Relaxed structures from a DFT study of Mn on Li's site in LiTaO3 (R3c)

They can include metastable forms and reference structures, such as a clean host or a free molecule. Learned potentials proposed many of the starting structures, and made any amorphous part.

A periodic cell (Li15MnO48Ta16, charge +5, net moment 1 μB), relaxed in HSE06 with forces of up to 0.16 eV/Å left:
80
Lattice="5.1374 -8.8982 0 -5.1374 -8.8982 0 -5.1374 -2.9661 -9.201" pbc="T T T"
Li -7.629 -16.273 -9.179
Li -5.134 -11.946 -9.181
Mn -0.013 -11.773 -8.802
Ta -5.137 -14.834 -8.464
Ta -7.535 -10.285 -8.471
Ta -2.656 -10.28 -8.517
Ta -5.136 -6.067 -8.471
O -4.265 -19.558 -7.61
O -1.441 -11.707 -7.616
O -4.539 -4.265 -7.628
O -4.099 -16.139 -7.522
O -6.782 -15.065 -7.524
O -1.625 -15.007 -7.515
O -4.522 -13.296 -7.521
O -6.715 -11.689 -7.513
O -4.161 -10.611 -7.486
O -7.024 -8.834 -7.475
O -1.943 -8.848 -7.505
O -4.133 -7.237 -7.482
Li -5.154 -17.764 -6.982
Li -2.596 -13.355 -6.972
Li -7.665 -13.348 -6.944
Li -5.099 -8.917 -6.733
Ta -2.584 -16.317 -6.158
Ta -5.112 -11.891 -6.161
Ta -2.562 -7.386 -6.155
Ta 0.007 -11.875 -5.992
O -3.608 -17.627 -5.216
O -3.224 -14.799 -5.186
O -6.138 -13.161 -5.173
O -0.96 -13.232 -5.172
O -3.471 -12.123 -5.206
O -5.725 -10.335 -5.238
O -0.693 -10.338 -5.194
O -3.585 -8.683 -5.22
O -6.09 -7.637 -5.203
O -0.927 -7.603 -5.181
O -3.181 -5.846 -5.211
O -3.478 -3.122 -5.156
Li -2.666 -10.372 -4.734
Li -7.638 -10.322 -4.685
Li -5.156 -14.808 -4.641
Li -5.085 -6.01 -4.62
Ta -2.579 -13.459 -3.906
Ta -5.148 -8.906 -3.88
Ta -0.064 -8.832 -3.914
Ta -2.525 -4.423 -3.865
O -1.667 -18.044 -2.945
O -1.567 -14.701 -2.859
O -4.186 -13.577 -2.888
O 0.973 -13.598 -2.861
O -1.891 -11.884 -2.901
O -4.115 -10.222 -2.941
O 0.911 -10.231 -2.914
O -1.667 -9.074 -2.86
O -4.504 -7.393 -2.91
O 0.624 -7.382 -2.884
O -1.531 -5.743 -2.889
O -1.91 -2.919 -2.841
Li -5.103 -11.893 -2.478
Li -2.575 -7.344 -2.473
Li -2.571 -16.357 -2.383
Li 0.015 -11.95 -2.233
Ta -2.498 -10.534 -1.758
Ta 2.369 -10.342 -1.732
Ta 0.049 -14.819 -1.62
Ta 0.008 -5.928 -1.626
O -0.585 -13.344 -0.605
O -3.672 -11.572 -0.621
O 1.564 -11.648 -0.612
O -0.996 -10.615 -0.604
O 1.974 -8.845 -0.626
O -0.986 -7.267 -0.6
O -3.465 -6.265 -0.623
O 1.675 -6.127 -0.62
O -0.625 -4.367 -0.614
O -0.848 -16.301 -0.502
O -3.486 -8.905 -0.509
O -0.897 -1.385 -0.5
Li 2.511 -13.291 -0.029

A periodic cell (Li15MnO48Ta16, charge +4, net moment 2 μB), relaxed in HSE06 with forces of up to 0.13 eV/Å left:
80
Lattice="5.1374 -8.8982 0 -5.1374 -8.8982 0 -5.1374 -2.9661 -9.201" pbc="T T T"
Li -7.65 -16.263 -9.163
Mn -0.071 -11.841 -8.851
Ta -5.131 -14.83 -8.461
Ta -7.579 -10.299 -8.466
Ta -2.666 -10.279 -8.519
Ta -5.18 -6.022 -8.519
O -4.277 -19.572 -7.632
O -1.463 -11.701 -7.626
O -4.546 -4.271 -7.642
O -4.104 -16.145 -7.524
O -6.765 -15.052 -7.513
O -1.635 -15.045 -7.508
O -4.515 -13.288 -7.522
O -6.719 -11.695 -7.524
O -4.181 -10.595 -7.488
O -7.043 -8.855 -7.479
O -1.952 -8.835 -7.521
O -4.14 -7.173 -7.493
Li -2.585 -13.362 -6.976
Li -5.163 -17.764 -6.948
Li -7.677 -13.356 -6.933
Li -5.104 -8.878 -6.748
Ta -2.586 -16.319 -6.156
Ta -5.117 -11.889 -6.16
Ta -2.56 -7.381 -6.156
Ta 0.007 -11.864 -6.022
O -3.604 -17.629 -5.216
O -3.227 -14.794 -5.195
O -6.138 -13.162 -5.18
O -0.968 -13.226 -5.202
O -3.475 -12.113 -5.212
O -5.738 -10.337 -5.231
O -0.676 -10.343 -5.187
O -3.595 -8.687 -5.236
O -6.089 -7.64 -5.205
O -0.94 -7.629 -5.177
O -3.18 -5.839 -5.214
O -3.485 -3.126 -5.17
Li -2.648 -10.361 -4.692
Li -5.163 -14.832 -4.638
Li -7.654 -10.319 -4.599
Li -5.085 -6.004 -4.624
Ta -2.587 -13.453 -3.912
Ta -5.14 -8.909 -3.879
Ta -0.028 -8.871 -3.87
Ta -2.524 -4.418 -3.863
O -4.087 -10.227 -2.957
O -1.639 -18.026 -2.934
O -1.576 -14.701 -2.871
O -4.188 -13.56 -2.892
O 0.966 -13.595 -2.868
O -1.861 -11.884 -2.926
O 0.997 -10.181 -2.88
O -1.647 -9.092 -2.854
O -4.493 -7.386 -2.916
O 0.623 -7.358 -2.894
O -1.535 -5.741 -2.9
O -1.923 -2.915 -2.854
Li -2.557 -7.36 -2.464
Li -2.584 -16.364 -2.378
Li -5.121 -11.85 -2.398
Li 0.076 -11.893 -2.242
Ta -2.496 -10.571 -1.741
Ta 0.037 -14.817 -1.624
Ta 2.51 -10.329 -1.603
Ta 0 -5.932 -1.629
O -0.589 -13.345 -0.601
O -3.596 -11.663 -0.632
O 1.575 -11.651 -0.603
O -0.966 -10.616 -0.609
O 1.933 -8.8 -0.63
O -1.017 -7.258 -0.613
O -3.482 -6.248 -0.624
O 1.66 -6.111 -0.618
O -0.646 -4.371 -0.634
O -0.869 -16.311 -0.532
O -3.502 -8.955 -0.529
O -0.887 -1.456 -0.518
Li 2.506 -13.315 -0.016
Li -0.004 -8.964 -0.003

A periodic cell (Li15MnO48Ta16, charge +3, net moment 3 μB), relaxed in HSE06 with forces of up to 0.14 eV/Å left:
80
Lattice="5.1374 -8.8982 0 -5.1374 -8.8982 0 -5.1374 -2.9661 -9.201" pbc="T T T"
Li -7.656 -16.271 -9.185
Li -2.629 -16.294 -9.191
Li -5.115 -11.927 -9.196
Mn 0.006 -11.866 -8.877
Ta -5.138 -14.829 -8.471
Ta -7.601 -10.365 -8.523
Ta -2.634 -10.302 -8.519
Ta -5.173 -6.033 -8.524
O -4.281 -19.586 -7.639
O -1.445 -11.712 -7.635
O -4.543 -4.292 -7.639
O -4.123 -16.133 -7.516
O -6.773 -15.05 -7.519
O -1.639 -15.054 -7.521
O -4.509 -13.292 -7.524
O -6.691 -11.688 -7.516
O -4.156 -10.603 -7.496
O -7.106 -8.89 -7.498
O -1.937 -8.841 -7.528
O -4.145 -7.198 -7.498
Li -2.579 -13.366 -6.953
Li -5.143 -17.774 -6.948
Li -7.681 -13.347 -6.944
Li -5.134 -8.899 -6.774
Ta -2.593 -16.317 -6.162
Ta -5.12 -11.889 -6.161
Ta -2.556 -7.392 -6.161
Ta 0.001 -11.866 -6.033
O -3.611 -17.631 -5.219
O -3.197 -14.793 -5.187
O -6.134 -13.167 -5.183
O -0.969 -13.213 -5.185
O -3.474 -12.107 -5.214
O -5.736 -10.336 -5.238
O -0.677 -10.346 -5.19
O -3.582 -8.699 -5.233
O -6.084 -7.649 -5.231
O -0.94 -7.627 -5.182
O -3.184 -5.848 -5.222
O -3.483 -3.134 -5.187
Li -5.137 -14.83 -4.639
Li -2.642 -10.373 -4.609
Li -7.657 -10.323 -4.608
Li -5.103 -6 -4.607
Ta -2.572 -13.388 -3.865
Ta -5.139 -8.898 -3.884
Ta -0.03 -8.879 -3.866
Ta -2.537 -4.434 -3.863
O -1.648 -18.021 -2.95
O -4.509 -7.352 -2.952
O -1.574 -14.671 -2.86
O -4.209 -13.569 -2.899
O 0.954 -13.567 -2.884
O -1.95 -11.834 -2.888
O -4.114 -10.208 -2.946
O 1.002 -10.186 -2.883
O -1.641 -9.095 -2.861
O 0.629 -7.363 -2.9
O -1.554 -5.757 -2.897
O -1.916 -2.92 -2.868
Li -2.57 -16.35 -2.381
Li -5.106 -11.848 -2.393
Li -2.596 -7.394 -2.395
Li 0.003 -11.866 -2.243
Ta 0.056 -14.819 -1.605
Ta -2.58 -10.441 -1.612
Ta 2.531 -10.343 -1.609
Ta 0.004 -5.935 -1.633
O -0.596 -13.332 -0.607
O -3.608 -11.704 -0.629
O 1.581 -11.646 -0.602
O -0.973 -10.603 -0.602
O 1.952 -8.809 -0.638
O -0.998 -7.275 -0.625
O -3.467 -6.17 -0.63
O 1.662 -6.128 -0.623
O -0.659 -4.392 -0.628
O -0.837 -16.312 -0.546
O -3.433 -8.909 -0.547
O -0.862 -1.472 -0.545

A periodic cell (Li15MnO48Ta16, charge +2, net moment 4 μB), relaxed in HSE06 with forces of up to 0.12 eV/Å left:
80
Lattice="5.1374 -8.8982 0 -5.1374 -8.8982 0 -5.1374 -2.9661 -9.201" pbc="T T T"
Li -7.669 -16.295 -9.178
Li -2.613 -16.306 -9.186
Li -5.115 -11.919 -9.189
Mn 0.009 -11.882 -8.98
Ta -5.14 -14.83 -8.471
Ta -7.602 -10.368 -8.52
Ta -2.641 -10.348 -8.457
Ta -5.164 -6.024 -8.519
O -4.275 -19.589 -7.671
O -4.563 -4.314 -7.644
O -4.124 -16.134 -7.516
O -6.776 -15.042 -7.52
O -1.638 -15.048 -7.528
O -4.517 -13.288 -7.524
O -6.708 -11.69 -7.501
O -1.597 -11.664 -7.472
O -4.226 -10.576 -7.5
O -7.093 -8.869 -7.509
O -1.948 -8.833 -7.53
O -4.143 -7.208 -7.502
Li -5.142 -17.79 -6.954
Li -2.597 -13.355 -6.909
Li -7.711 -13.343 -6.91
Li -5.146 -8.891 -6.787
Ta -2.579 -16.313 -6.169
Ta -5.134 -11.883 -6.156
Ta -2.556 -7.402 -6.164
Ta -0.025 -11.867 -6.082
O -3.586 -17.632 -5.227
O -3.195 -14.786 -5.206
O -6.141 -13.171 -5.188
O -0.973 -13.212 -5.193
O -3.494 -12.101 -5.208
O -5.752 -10.337 -5.22
O -0.637 -10.33 -5.211
O -3.576 -8.705 -5.227
O -6.074 -7.643 -5.229
O -0.927 -7.617 -5.201
O -3.19 -5.861 -5.224
O -3.501 -3.161 -5.215
Li -5.134 -14.819 -4.622
Li -7.677 -10.354 -4.6
Li -2.605 -10.375 -4.588
Li -5.109 -5.985 -4.577
Ta -2.563 -13.376 -3.869
Ta -5.14 -8.903 -3.88
Ta -0.008 -8.873 -3.885
Ta -2.555 -4.447 -3.864
O -1.64 -18.014 -2.933
O -1.575 -14.669 -2.872
O -4.204 -13.558 -2.906
O 0.94 -13.571 -2.896
O -1.924 -11.833 -2.926
O -4.112 -10.203 -2.933
O 1.007 -10.188 -2.898
O -1.621 -9.114 -2.916
O -4.511 -7.363 -2.935
O 0.64 -7.358 -2.909
O -1.561 -5.756 -2.9
O -1.932 -2.919 -2.889
Li -5.111 -11.846 -2.365
Li -0.003 -11.872 -2.258
Li -2.586 -7.426 -2.337
Li 2.579 -7.441 -2.296
Ta 0.035 -14.826 -1.593
Ta -2.548 -10.422 -1.61
Ta 2.52 -10.36 -1.611
Ta 0.026 -5.931 -1.619
O -0.906 -16.267 -0.574
O -0.606 -13.33 -0.603
O -3.589 -11.682 -0.625
O 1.588 -11.667 -0.602
O -0.923 -10.624 -0.63
O -3.191 -8.867 -0.635
O 1.947 -8.828 -0.619
O -0.974 -7.247 -0.608
O -3.482 -6.164 -0.625
O 1.654 -6.135 -0.617
O -0.649 -4.381 -0.639
O -0.886 -1.526 -0.586

A periodic cell (Li15MnO48Ta16, charge +1, net moment 5 μB), relaxed in HSE06:
80
Lattice="5.1374 -8.8982 0 -5.1374 -8.8982 0 -5.1374 -2.9661 -9.201" pbc="T T T"
Li -7.683 -16.304 -9.175
Li -2.588 -16.304 -9.179
Li -5.129 -11.888 -9.18
Ta -5.138 -14.831 -8.462
Ta -7.644 -10.354 -8.473
Ta -2.624 -10.345 -8.474
Ta -5.144 -6.002 -8.475
O -4.535 -4.402 -7.553
O -4.188 -19.519 -7.549
O -4.126 -16.139 -7.509
O -1.638 -15.052 -7.511
O -6.776 -15.046 -7.512
O -4.504 -13.294 -7.517
O -6.693 -11.688 -7.506
O -1.55 -11.662 -7.543
O -4.218 -10.583 -7.504
O -7.055 -8.846 -7.506
O -1.939 -8.843 -7.517
O -4.134 -7.257 -7.499
Li -5.128 -17.804 -6.907
Li -2.566 -13.337 -6.901
Li -2.579 -4.452 -6.9
Li -5.135 -8.899 -6.809
Ta -2.571 -16.31 -6.165
Ta -5.138 -11.874 -6.165
Ta 0.001 -11.868 -6.156
Ta -2.56 -7.418 -6.166
O -3.57 -17.627 -5.216
O -3.202 -14.781 -5.211
O -6.136 -13.18 -5.205
O -1.005 -13.174 -5.223
O -3.495 -12.076 -5.215
O -5.757 -10.337 -5.212
O -0.623 -10.332 -5.229
O -3.571 -8.718 -5.208
O -6.072 -7.632 -5.206
O -0.925 -7.624 -5.206
O -3.197 -5.883 -5.221
O -3.498 -3.184 -5.224
Li -7.694 -10.378 -4.591
Li -2.573 -10.376 -4.588
Li -5.131 -5.942 -4.591
Li 0.004 -5.931 -4.593
Ta -2.577 -13.358 -3.886
Ta -5.138 -8.899 -3.87
Ta -0.004 -8.889 -3.887
Ta -2.559 -4.453 -3.886
O -1.628 -18.015 -2.901
O -1.56 -14.642 -2.917
O -4.208 -13.556 -2.913
O 0.932 -13.553 -2.922
O -1.928 -11.82 -2.925
O -4.13 -10.197 -2.896
O 1 -10.21 -2.918
O -1.625 -9.121 -2.923
O -4.511 -7.371 -2.904
O 0.639 -7.369 -2.915
O -1.566 -5.761 -2.908
O -1.947 -2.922 -2.927
Li -2.554 -16.313 -2.289
Li 0 -11.863 -2.272
Li -2.574 -7.432 -2.289
Li -0.01 -2.955 -2.3
Ta 0.021 -14.786 -1.6
Ta -2.536 -10.425 -1.599
Ta 2.52 -10.393 -1.601
Ta 0.002 -5.937 -1.6
O -1.023 -16.102 -0.632
O -0.625 -13.288 -0.617
O -3.573 -11.68 -0.605
O 1.556 -11.696 -0.614
O -0.919 -10.602 -0.614
O -3.152 -8.85 -0.638
O 1.955 -8.852 -0.613
O -0.989 -7.243 -0.611
O -3.505 -6.153 -0.607
O 1.633 -6.134 -0.61
O -0.633 -4.413 -0.615
O -0.951 -1.735 -0.632
Mn -5.132 -8.899 -0.034

A periodic cell (Li15MnO48Ta16, net moment 4 μB), relaxed in HSE06 with forces of up to 0.30 eV/Å left:
80
Lattice="5.1374 -8.8982 0 -5.1374 -8.8982 0 -5.1374 -2.9661 -9.201" pbc="T T T"
Li -7.692 -16.288 -9.185
Li -2.576 -16.316 -9.163
Li -5.134 -11.87 -9.189
Ta -5.142 -14.826 -8.469
Ta -7.636 -10.371 -8.504
Ta -2.627 -10.338 -8.478
Ta -5.128 -6.02 -8.508
O -4.198 -19.501 -7.529
O -4.136 -16.133 -7.515
O -6.778 -15.044 -7.515
O -1.644 -15.042 -7.511
O -4.501 -13.293 -7.517
O -6.694 -11.698 -7.502
O -1.557 -11.663 -7.542
O -4.219 -10.582 -7.507
O -7.084 -8.851 -7.485
O -1.927 -8.849 -7.513
O -4.121 -7.276 -7.507
O -4.564 -4.422 -7.504
Li -5.115 -17.797 -6.887
Li -2.557 -13.344 -6.887
Li -2.591 -4.458 -6.885
Li -5.151 -8.902 -6.847
Ta -2.546 -16.304 -6.199
Ta -5.142 -11.875 -6.169
Ta 0.025 -11.857 -6.177
Ta -2.566 -7.423 -6.171
O -3.569 -17.606 -5.201
O -3.212 -14.784 -5.21
O -6.136 -13.185 -5.208
O -1.005 -13.146 -5.187
O -3.502 -12.07 -5.221
O -5.759 -10.338 -5.212
O -0.642 -10.335 -5.206
O -3.565 -8.723 -5.206
O -6.058 -7.624 -5.205
O -0.927 -7.62 -5.217
O -3.197 -5.884 -5.224
O -3.48 -3.183 -5.222
Li -7.701 -10.371 -4.602
Li -2.564 -10.388 -4.579
Li -5.133 -5.923 -4.604
Li 0.011 -5.938 -4.582
Ta -2.56 -13.377 -3.918
Ta -5.14 -8.893 -3.879
Ta 0.003 -8.909 -3.92
Ta -2.562 -4.449 -3.888
O -1.629 -18.013 -2.903
O -1.558 -14.661 -2.913
O -4.217 -13.554 -2.912
O 0.929 -13.552 -2.924
O -1.965 -11.84 -2.89
O -4.138 -10.188 -2.899
O 1.008 -10.223 -2.92
O -1.632 -9.112 -2.919
O -4.505 -7.371 -2.902
O 0.612 -7.388 -2.89
O -1.577 -5.76 -2.913
O -1.937 -2.924 -2.924
Li -5.13 -11.855 -2.287
Li -0.016 -11.868 -2.293
Li -2.56 -7.435 -2.277
Li 2.565 -7.421 -2.294
Ta 0.016 -14.791 -1.604
Ta -2.514 -10.411 -1.632
Ta 2.517 -10.398 -1.607
Ta 0.023 -5.925 -1.631
O -1.015 -16.113 -0.627
O -0.627 -13.292 -0.618
O 1.561 -11.699 -0.613
O -3.581 -11.647 -0.582
O -0.907 -10.598 -0.614
O 1.959 -8.853 -0.615
O -3.157 -8.837 -0.629
O -0.98 -7.22 -0.584
O -3.511 -6.146 -0.611
O 1.653 -6.132 -0.612
O -0.648 -4.421 -0.602
O -0.954 -1.73 -0.637
Mn -5.118 -8.913 -0.013

A periodic cell (Li15MnO48Ta16, charge +6), relaxed in HSE06 with forces of up to 0.13 eV/Å left:
80
Lattice="5.1374 -8.8982 0 -5.1374 -8.8982 0 -5.1374 -2.9661 -9.201" pbc="T T T"
Li -2.556 -7.49 -9.191
Li -7.645 -7.358 -9.189
Ta -5.138 -14.836 -8.467
Ta -2.686 -10.426 -8.39
Ta -7.689 -10.255 -8.389
Ta -5.04 -6.01 -8.389
O -1.578 -15.026 -7.462
O -6.739 -11.651 -7.467
O -1.945 -8.916 -7.461
O -4.15 -19.439 -7.362
O -4.112 -16.123 -7.449
O -6.766 -15.07 -7.447
O -4.525 -13.305 -7.446
O -1.639 -11.68 -7.365
O -4.252 -10.587 -7.428
O -7.041 -8.818 -7.432
O -4.112 -7.288 -7.438
O -4.473 -4.469 -7.38
Li -5.135 -8.897 -7.306
Li -2.57 -13.371 -6.955
Li -7.684 -13.338 -6.965
Li -5.153 -17.786 -6.939
Ta -0.005 -11.872 -6.268
Ta -2.64 -16.269 -6.16
Ta -5.139 -11.956 -6.171
Ta -2.495 -7.375 -6.163
O -3.226 -14.755 -5.173
O -6.158 -13.216 -5.176
Li -2.488 -10.457 -5.17
Li -7.82 -10.411 -5.179
O -0.896 -7.625 -5.168
O -3.535 -17.569 -5.115
O -1.005 -13.104 -5.091
O -3.569 -12.068 -5.109
O -5.845 -10.375 -5.128
O -0.564 -10.372 -5.091
O -3.514 -8.77 -5.126
O -6.062 -7.557 -5.121
O -3.172 -5.952 -5.111
Li -5.109 -5.832 -5.126
O -3.568 -3.219 -5.08
Li -0.001 -5.935 -4.503
Ta -5.14 -8.911 -4.171
Ta -2.588 -13.432 -3.89
Ta -0.073 -8.842 -3.885
Ta -2.484 -4.412 -3.89
Li 0.005 -11.863 -3.477
O 0.95 -13.529 -2.865
O -1.908 -11.85 -2.872
O 0.962 -10.213 -2.864
O -1.58 -14.675 -2.783
O -4.184 -13.581 -2.84
O -1.645 -9.082 -2.775
O 0.607 -7.372 -2.848
O -1.554 -5.728 -2.84
O -1.904 -2.924 -2.783
O -1.417 -17.969 -2.621
O -4.272 -10.04 -2.626
O -4.589 -7.587 -2.613
Li -5.106 -11.938 -2.326
Li 2.494 -7.404 -2.348
Li -2.518 -7.345 -2.328
Ta 0.062 -14.619 -1.677
Ta -2.419 -10.544 -1.679
Ta 2.354 -10.434 -1.679
Ta -0.002 -5.933 -1.556
Mn -5.139 -8.891 -1.258
O -0.746 -16.488 -0.59
O -3.589 -11.622 -0.559
O -3.639 -8.913 -0.597
O 2.014 -8.874 -0.561
O -1.069 -7.223 -0.55
O -3.549 -6.203 -0.56
O -0.582 -4.351 -0.557
O -0.761 -1.296 -0.608
O -0.641 -13.378 -0.469
O 1.619 -11.667 -0.481
O -0.983 -10.565 -0.478
O 1.648 -6.212 -0.543
Li -0.079 -8.876 -0.001

A periodic cell (Li15MnO48Ta16, charge +6), relaxed in HSE06 with forces of up to 0.21 eV/Å left:
80
Lattice="5.1374 -8.8982 0 -5.1374 -8.8982 0 -5.1374 -2.9661 -9.201" pbc="T T T"
Li -5.21 -11.831 -9.196
Li -2.568 -7.491 -9.19
Li -7.638 -7.369 -9.191
Ta -5.138 -14.836 -8.471
Ta -2.651 -10.411 -8.38
Ta -7.695 -10.289 -8.376
Ta -5.07 -5.991 -8.38
O -4.122 -16.132 -7.452
O -6.771 -15.06 -7.453
O -1.599 -15.021 -7.462
O -4.516 -13.306 -7.452
O -6.735 -11.668 -7.462
O -1.93 -8.901 -7.459
O -4.24 -10.59 -7.431
O -7.047 -8.824 -7.434
O -4.118 -7.28 -7.437
O -4.472 -4.464 -7.362
O -4.156 -19.439 -7.341
O -1.635 -11.682 -7.344
Li -5.136 -8.9 -7.243
Li -2.567 -13.373 -6.954
Li -7.685 -13.336 -6.961
Li -5.157 -17.791 -6.938
Ta -0.004 -11.875 -6.26
Ta -2.645 -16.286 -6.171
Ta -5.123 -11.95 -6.181
Ta -2.508 -7.363 -6.175
O -3.22 -14.762 -5.177
O -6.15 -13.205 -5.174
O -5.849 -10.366 -5.153
O -3.518 -8.779 -5.152
O -0.908 -7.624 -5.168
O -3.541 -17.57 -5.106
O -0.995 -13.105 -5.075
O -3.564 -12.073 -5.103
Li -2.488 -10.462 -5.142
Li -7.821 -10.409 -5.147
O -0.569 -10.374 -5.079
O -6.052 -7.554 -5.147
O -3.169 -5.943 -5.107
Li -5.105 -5.829 -5.09
O -3.567 -3.211 -5.067
Li 0 -5.936 -4.496
Ta -5.141 -8.908 -4.21
Ta -2.585 -13.43 -3.893
Ta -0.075 -8.849 -3.889
Ta -2.488 -4.411 -3.893
Li 0.003 -11.864 -3.472
O 0.961 -13.527 -2.854
O -1.912 -11.862 -2.859
O -1.575 -14.699 -2.801
O -4.173 -13.595 -2.833
O 0.954 -10.202 -2.85
O -1.667 -9.077 -2.79
O 0.589 -7.374 -2.841
O -1.548 -5.711 -2.832
O -1.886 -2.908 -2.799
O -1.437 -17.919 -2.634
O -4.306 -10.081 -2.634
O -4.528 -7.589 -2.63
Li -5.096 -11.963 -2.357
Li 2.469 -7.403 -2.377
Li -2.507 -7.327 -2.363
Ta 0.033 -14.612 -1.673
Ta -2.399 -10.526 -1.672
Ta 2.363 -10.462 -1.674
Mn -5.137 -8.895 -1.477
Ta -0.002 -5.936 -1.544
O -0.832 -16.358 -0.55
O -3.475 -8.895 -0.553
O -1.086 -7.216 -0.552
O -0.569 -4.343 -0.561
O -0.832 -1.448 -0.558
O -0.663 -13.352 -0.483
O 1.609 -11.695 -0.492
O -3.6 -11.558 -0.541
O -0.955 -10.557 -0.486
O 2.083 -8.897 -0.543
O -3.605 -6.243 -0.54
O 1.652 -6.23 -0.546

A periodic cell (Li15MnO48Ta16, charge +6), relaxed in DD-RSH-CAM with forces of up to 0.22 eV/Å left:
80
Lattice="5.1374 -8.8982 0 -5.1374 -8.8982 0 -5.1374 -2.9661 -9.201" pbc="T T T"
Li -7.589 -16.331 -9.168
Li -2.618 -16.211 -9.178
Li -5.22 -11.959 -9.162
Mn 0.004 -11.875 -8.965
Ta -5.121 -6.093 -8.454
Ta -5.139 -14.827 -8.447
Ta -7.578 -10.282 -8.444
Ta -2.715 -10.323 -8.443
O -4.272 -19.638 -7.611
O -1.414 -11.684 -7.599
O -4.595 -4.271 -7.614
O -4.095 -16.114 -7.502
O -6.77 -15.082 -7.5
O -1.612 -15.053 -7.497
O -4.54 -13.276 -7.51
O -6.706 -11.664 -7.5
O -1.949 -8.868 -7.509
O -4.199 -10.591 -7.44
O -7.073 -8.86 -7.441
O -4.132 -7.234 -7.449
Li -5.167 -17.755 -6.996
Li -2.583 -13.393 -7.012
Li -7.652 -13.335 -6.995
Li -5.135 -8.899 -6.682
Ta -2.599 -16.32 -6.139
Ta -5.111 -11.887 -6.14
Ta -2.562 -7.384 -6.142
Ta -0.005 -11.867 -6.006
O -3.628 -17.611 -5.189
O -3.212 -14.806 -5.156
O -6.121 -13.171 -5.159
O -0.974 -13.216 -5.158
O -3.49 -12.13 -5.174
O -5.709 -10.345 -5.197
O -0.68 -10.345 -5.162
O -3.593 -8.668 -5.196
O -6.106 -7.67 -5.19
O -0.945 -7.616 -5.157
O -3.157 -5.851 -5.182
O -3.484 -3.137 -5.163
Li -2.667 -10.367 -4.736
Li -7.643 -10.306 -4.744
Li -5.099 -6.026 -4.736
Li -5.14 -14.833 -4.637
Ta -2.575 -13.47 -3.899
Ta -5.139 -8.896 -3.862
Ta -0.095 -8.837 -3.9
Ta -2.467 -4.398 -3.902
O -1.638 -18.033 -2.906
O -4.172 -13.601 -2.86
O 0.981 -13.489 -2.867
O -1.898 -11.902 -2.871
O -4.106 -10.194 -2.899
O 0.926 -10.201 -2.87
O -4.524 -7.355 -2.899
O 0.58 -7.379 -2.864
O -1.547 -5.706 -2.861
O -1.56 -14.69 -2.819
O -1.66 -9.105 -2.824
O -1.907 -2.9 -2.827
Li -2.619 -16.35 -2.462
Li -5.086 -11.892 -2.479
Li -2.566 -7.36 -2.477
Li 0 -11.863 -2.198
Ta 0.142 -14.678 -1.737
Ta -2.507 -10.582 -1.741
Ta 2.376 -10.337 -1.739
Ta 0.003 -5.937 -1.607
O -0.566 -13.345 -0.585
O -3.657 -11.609 -0.601
O 1.572 -11.606 -0.584
O -1.005 -10.629 -0.583
O 2.074 -8.81 -0.613
O -1.047 -7.247 -0.587
O -3.531 -6.255 -0.593
O 1.655 -6.179 -0.579
O -0.62 -4.37 -0.589
O -0.714 -16.518 -0.405
O -3.669 -8.926 -0.42
O -0.764 -1.274 -0.414

A periodic cell (Li15MnO48Ta16, charge +6), relaxed in DD-RSH-CAM with forces of up to 0.15 eV/Å left:
80
Lattice="5.1374 -8.8982 0 -5.1374 -8.8982 0 -5.1374 -2.9661 -9.201" pbc="T T T"
Li -7.576 -16.336 -9.175
Li -2.618 -16.196 -9.183
Li -5.231 -11.967 -9.169
Mn 0.001 -11.865 -8.714
Ta -5.139 -14.83 -8.452
Ta -7.553 -10.268 -8.461
Ta -2.74 -10.303 -8.461
Ta -5.119 -6.125 -8.465
O -4.287 -19.59 -7.588
O -1.44 -11.719 -7.586
O -4.545 -4.286 -7.588
O -4.088 -16.106 -7.505
O -6.769 -15.095 -7.505
O -1.603 -15.03 -7.501
O -4.551 -13.275 -7.513
O -6.729 -11.668 -7.503
O -1.932 -8.888 -7.509
O -4.123 -7.261 -7.45
O -4.219 -10.592 -7.445
O -7.06 -8.842 -7.447
Li -5.156 -17.751 -6.991
Li -2.595 -13.39 -7.005
Li -7.653 -13.349 -6.992
Li -5.136 -8.902 -6.685
Ta -2.596 -16.318 -6.143
Ta -5.116 -11.888 -6.141
Ta -2.559 -7.391 -6.144
Ta -0.002 -11.868 -5.94
O -3.62 -17.607 -5.19
O -3.205 -14.801 -5.163
O -6.13 -13.169 -5.164
O -3.495 -12.127 -5.178
O -5.718 -10.343 -5.201
O -3.589 -8.678 -5.196
O -6.1 -7.663 -5.193
O -0.942 -7.621 -5.161
O -3.158 -5.859 -5.185
O -0.965 -13.228 -5.137
O -0.694 -10.348 -5.143
O -3.476 -3.122 -5.14
Li -7.64 -10.298 -4.751
Li -5.139 -14.832 -4.651
Li -2.673 -10.369 -4.742
Li -5.094 -6.032 -4.744
Ta -2.583 -13.459 -3.89
Ta -5.14 -8.898 -3.868
Ta -0.087 -8.836 -3.894
Ta -2.471 -4.406 -3.893
O -1.638 -18.022 -2.907
O -4.183 -13.592 -2.866
O 0.983 -13.501 -2.875
O -1.91 -11.896 -2.878
O -4.12 -10.197 -2.897
O 0.929 -10.193 -2.876
O -4.517 -7.364 -2.9
O 0.592 -7.378 -2.869
O -1.551 -5.72 -2.866
O -1.565 -14.688 -2.823
O -1.661 -9.101 -2.828
O -1.906 -2.906 -2.829
Li -2.618 -16.34 -2.487
Li -5.095 -11.896 -2.503
Li -2.562 -7.365 -2.506
Li -0.002 -11.864 -2.214
Ta 0.127 -14.697 -1.734
Ta -2.518 -10.561 -1.738
Ta 2.394 -10.341 -1.739
Ta 0 -5.934 -1.62
O -0.556 -13.344 -0.593
O -3.676 -11.589 -0.595
O 1.567 -11.598 -0.588
O -1.011 -10.637 -0.588
O 2.1 -8.809 -0.608
O -1.022 -7.247 -0.586
O -3.536 -6.28 -0.594
O 1.643 -6.158 -0.579
O -0.63 -4.391 -0.586
O -0.79 -16.325 -0.456
O -3.471 -8.944 -0.46
O -0.871 -1.425 -0.462
